First-principles data

formula & space group & method & volume [A^3/atom] & measured \\
\hline
YSc$_{2}$InAlN$_{5}$ & Imm2 & DFT (r2SCAN) & 11.8 & - \\
titanium dioxide(B) & - & MACE-MPA-0 (machine-learned potential) & 12.3 & TiO2 (P42/mnm): volume = 10.40 Å³/atom (diffraction) \\
MnCdV$_{2}$O$_{7}$ & C2 & LDA+U & 12.8 & - \\
ε-Ag$_{3}$Sn & Pmmn & DFT-PBEsol & 18.2 & volume = 18.49 Å³/atom (diffraction) \\